| formula | symmetry | system | method | remark | result | observed |
|---|---|---|---|---|---|---|
| Np3Tl | Pm-3m, No. 221 | - | HSE06 | - | N(E) within ~0.2 eV of EF 0.626 states/eV per atom; spin polarization P close to the Fermi level 39.26 %; highest spin moment of any atom 4.357 μ_B | - |
| Fe9Co2Pt | P4/mmm, No. 123 | - | PBEsol | - | N(E) within ~0.4 eV of EF 0.769 states/eV per atom; spin polarization P close to the Fermi level -23.11 %; highest spin moment of any atom 2.660 μ_B; magnetocrystalline anisotropy per atom (positive favours an easy axis over an easy plane) 0.111 meV per atom; magnetocrystalline anisotropy energy density (positive for an easy axis) 1.547 MJ/m³; orbital magnetic moment of the most magnetic element 0.056 μ_B | - |
| Ba2AgSbO6 | I4/m | +1.2% uniaxial strain along [001] | PBEsol | doubtful | electron band mass 1.87 m_e | - |
| Fe5GaPb2 | I4/mmm | - | LDA | - | N(E) within ~0.2 eV of EF 0.891 states/eV per atom; spin polarization P close to the Fermi level -54.44 %; highest spin moment of any atom 2.546 μ_B | - |
| L21 CrCo2Ge | - | - | PBEsol | - | a-axis lattice constant 5.658 Å; ρ_calc 8.892 g/cm3; average nearest-neighbor distance 2.450 Å; shortest Co–neighbor distance in the first coordination shell 2.450 Å; maximum first-shell bond length around cobalt 2.450 Å | - |
| InSbF6 | C2/m, No. 12 | - | HSE06 | - | a-axis lattice constant 10.28 Å; unit-cell edge length b 6.048 Å; unit cell dimension c 5.930 Å; ρ_calc 3.864 g/cm3; average nearest-neighbor distance 2.101 Å; lattice angle β of the conventional cell 125.2 deg | - |
| Zn6SSe2Te3 | Amm2, No. 38 | - | HSE06 | - | cell volume per atom 25.4 Å3/atom | - |
| TiBi | P6_3/mmc, No. 194 | initial structure: P63/mmc | LDA | doubtful: it includes the strain energy of another functional's geometry | enthalpy of formation -0.14 eV atom⁻¹ | - |
| IrRe3 | Pm-3m, No. 221 | - | r2SCAN | - | longitudinal wave speed cL in a polycrystal 5.669 km s⁻¹; transverse wave speed cT in a polycrystalline solid 3.180 km s⁻¹; elastic-constant Debye temperature TD 431.7 K | - |
| Mg3Y4Ag | P4/mmm | -1.5% biaxial strain in the (110) plane | rSCAN | - | computed Eg 0.00 eV | - |
| Fe4Al | I4/m, No. 87 | - | PBEsol | - | enthalpy of formation -0.10 eV atom⁻¹ | - |
| krypton | Fm-3m, No. 225 | under an applied pressure of 4 GPa | LDA+SOC | - | hole conductivity effective mass (directional harmonic mean) 1.074 m_e | - |
| TiV2C2 | R-3m, No. 166 | - | PET-OMAD-S (machine-learned potential) | - | wavenumber of the lowest-lying optical phonon at the Brillouin zone centre (negative if imaginary) 160.6 cm-1 | - |
| Fe2CoPd8 | C2/m, No. 12 | - | SevenNet-l3i5 (machine-learned potential) | - | B0 148 GPa | - |
| LiS8 | Cm | at 1.5 GPa | HSE06 | - | N(E) within ~0.2 eV of EF 0.138 states/eV per atom | - |
| γ-titanium aluminide | P4/mmm, No. 123 | under uniaxial strain of +1% in the [001] direction | r2SCAN | - | a-axis lattice constant 2.803 Å; unit cell dimension c 4.103 Å; ρ_calc 3.855 g/cm3; average nearest-neighbor distance 2.803 Å; shortest Al–neighbor distance in the first coordination shell 2.803 Å; maximum first-shell bond length around aluminum 2.853 Å | TiAl (tetragonal P4/mmm): a = 2.831, c = 4.067 Å (phase in multiphase Ta-doped Ti-Al alloy, XRD Rietveld refinement); unstrained TiAl (γ, P4/mmm): density = 3.83 g/cm³ |
| Mn6S4SeTe | Cm, No. 8 | keeping the Cd6S4SeTe lattice | r2SCAN | - | average nearest-neighbor distance 2.563 Å; ⟨d⟩ from the Mn site to its 4 NNs 2.616 Å | - |
| MgCoIrSn | F-43m, No. 216 | - | r2SCAN | - | N(E) within ~0.2 eV of EF 0.446 states/eV per atom; average electron speed at the Fermi level 5.911 10⁵ m/s; spin polarization P close to the Fermi level -3.25 %; Hill-averaged shear modulus GH 60.47 GPa; Young's modulus (Voigt–Reuss–Hill average) 158.5 GPa; C11 179.9 GPa | - |
| Ca2TiRh3 | R-3m, No. 166 | +1.2% (11-20) biaxial strain | PET-MAD-S 1.6 (machine-learned potential) | - | strain-induced change in total energy 3.281 meV per atom; average in-plane stress (σxx + σyy)/2 (tensile > 0) 2.393 GPa | - |
| InPbBi | Cm, No. 8 | - | r2SCAN | - | computed Eg 0.00 eV | - |
| CaCo3CuB | P6/mmm, No. 191 | - | SevenNet-0 (machine-learned potential) | - | enthalpy of formation -0.17 eV atom⁻¹ | - |
| Hf2Nb3Te4 | Cm | - | optPBE-vdW | - | N(E) within ~0.2 eV of EF 0.447 states/eV per atom | - |
| Pd2VMo2Se10 | P-3m1 | - | rVV10 | - | computed Eg 0.00 eV | - |
| Cu4GeTe5 | R-3m | - | PET-OMat-S (machine-learned potential) | - | cell volume per atom 21.6 Å3/atom | - |
| Ba2Ag4Sn3Bi | P-4m2 | - | r2SCAN | - | N(E) within ~0.2 eV of EF 0.434 states/eV per atom | - |
| InGa2 | I4/mmm, No. 139 | +1% (001) biaxial strain | r2SCAN | - | N(E) within ~0.2 eV of EF 0.401 states/eV per atom; average electron speed at the Fermi level 13.97 10⁵ m/s | - |
| Pt4AgZn3 | I4/mmm, No. 139 | - | PBEsol | - | computed Eg 0.00 eV | - |
| BaGa4O7 | Pmn21 | -1% biaxial strain in the (001) plane | r2SCAN | - | electron band mass 0.35 m_e | - |
| Na6CrS4 | P6_3mc, No. 186 | - | HSE06 | - | highest spin moment of any atom 3.536 μ_B | - |
| PdIn2 | I4/mcm | - | HSE12s | - | computed Eg 0.00 eV | - |
| beta-zirconium nitride bromide | - | - | rev-vdW-DF2 | - | C33 44.65 GPa; C44 8.58 GPa; Voigt-Reuss-Hill Poisson ratio ν_VRH 0.301 | - |
| MnCoGe | P63/mmc | -2.25% uniaxial strain along [11-20] | SOGGA | - | N(E) within ~0.2 eV of EF 0.803 states/eV per atom; spin polarization P close to the Fermi level -12.01 %; highest spin moment of any atom 2.463 μ_B | MnCoGe (hexagonal Ni2In-type, P63/mmc): ordered moment = 2.4 μB (for Mn, NMR) |